HSEsol run on PtTe2 (platinum ditelluride) in P-3m1, no. 164, +2.25% shear strain between [1-100] and [11-20] (remark: without LO-TO splitting) finished: highest Γ-point phonon frequency = 184 cm-1
r²SCAN run on V6IrCo in Pm-3, no. 200 finished: formation enthalpy = -0.35 eV atom⁻¹
r²SCAN run on Pb2GeSiTe8 in C2/m, no. 12 finished: average distance from the Te site to its first coordination shell = 3.001 Å
HSE run on GaTaO4 (gallium orthotantalate) in Pnc2, no. 30 finished: calculated electronic band gap = 5.12 eV; vs experiment: GaTaO4 (P2/c): band gap 4.61 eV (powder, diffuse reflectance)